Benchmark for Cd3P2 (Pn-3m)

Lattice constant a
- calculated, r2SCAN: 6.196 Å
- calculated, PBEsol: 6.131 Å
- expt.: 6.06 Å (diffraction)

Volume
- calculated, PBE: 24.45 Å³/atom
- calculated, PET-OMat-S (machine-learned potential): 24.72 Å³/atom
- calculated, PBE+rVV10L: 24.07 Å³/atom
- calculated, r2SCAN+rVV10: 23.44 Å³/atom
- calculated, r2SCAN: 23.78 Å³/atom
- calculated, MACE-MPA-0 (machine-learned potential): 24.71 Å³/atom
- calculated, SevenNet-0 (machine-learned potential): 24.93 Å³/atom
- calculated, PBEsol: 23.23 Å³/atom
- calculated, PBE+D3: 23.98 Å³/atom
- calculated, LDA: 22.9 Å³/atom
- expt.: 22.25 Å³/atom (diffraction)